Computed values

When a (100)-oriented AlFeGa surface (space group I4mm, tetragonal) (12.1 Å thick layer) is calculated with PBEsol, the maximum site-projected spin moment is 2.323 μ_B. When Cu2P2Th (P-3m1) is measured, the volume is 18.18 Å³/atom (diffraction). We ran PBEsol on Cu₂P₂Th (space group P3̄m1, trigonal) and found that its cell volume per atom is 17.5 Å³/atom. We ran vdW-DF3-opt1 on a (100)-oriented BiCuS₂ surface (space group Fdd2, orthorhombic) (5.7 Å thick layer) (remark: doubtful: it includes the strain energy of another functional's geometry) and found that its surface formation energy is 0.58 J/m2. We ran HSE06 on AlB₄Ga₃N₈ (space group P3m1, trigonal) and found that its calculated widest gap in the density of states around EF is 4.436 eV and its calculated occupied-unoccupied gap is 4.436 eV. When a Ge(Fe)⁰ center (site 2 of 2) in Fe₆GaGe (space group P6̄m2, hexagonal) (supercell of 24 atoms) is calculated with MS-B86bl, the density of states N(E) averaged over approximately EF ± 0.4 eV is 0.629 states/eV per atom, the spin polarization around the Fermi energy is -22.81 %, the net magnetic moment of the simulation cell (spin only) is 39.34 μ_B and the maximum site-projected spin moment is 2.425 μ_B. We ran PBEsol on a V(W)⁰ center in MoW₄ (space group I4/m, tetragonal) (supercell of 25 atoms) and found that its density of states N(E) averaged over approximately EF ± 0.4 eV is 0.530 states/eV per atom. We ran optPBE-vdW on an In(Ge) center in F₆GeK₂Mn (space group R3̄, rhombohedral) (on 1 of 4 sublattice sites) (remark: doubtful: it includes the strain energy of another functional's geometry) and found that its substitutional energy is -0.05 eV. We ran HSE12s on a (101̄0)-oriented Al₆Sc₂Y surface (space group P6/mmm, hexagonal) (6.7 Å thick layer) and found that its work function φ is 4.44 eV. We ran r²SCAN on the (100) surface of SrScSn (space group P4/nmm) (9.5 Å film) and found that its surface formation energy is 0.88 J/m2. We ran PBEsol on AgAs₃SiSn (space group P1, triclinic) and found that its incompressibility is 64 GPa. When Cr₂Ga₂S₃Se₃ (space group Cm, monoclinic) is calculated with vdW-DF2, the electron band mass is 0.87 m0. When a (010)-oriented Hg₃SSe₂ surface (space group Cc, monoclinic) (12.8 Å thick layer) is calculated with r²SCAN, the electron affinity is 5.01 eV.